DFT results

When Ta5Pt3Si8 (tantalum platinum silicide) (Pm, no. 6) (under biaxial strain of +2.25% in the (001) plane) is calculated with r2SCAN meta-GGA, the N(E) within ~0.4 eV of EF is 0.403 states/eV per atom, the ΔE vs. the undeformed cell is 9.647 meV atom⁻¹ and the half-trace of the in-plane stress tensor (compression negative) is 3.897 GPa.
When Li2ZnSnS4 (lithium zinc tin sulfide) (I-42m, no. 121) is calculated with HSE06@PBE, the theoretical electronic band gap is 2.7 eV. When Li2ZnSnS4 (Pc) is measured, the band gap is 2.87 eV (powder, diffuse reflectance).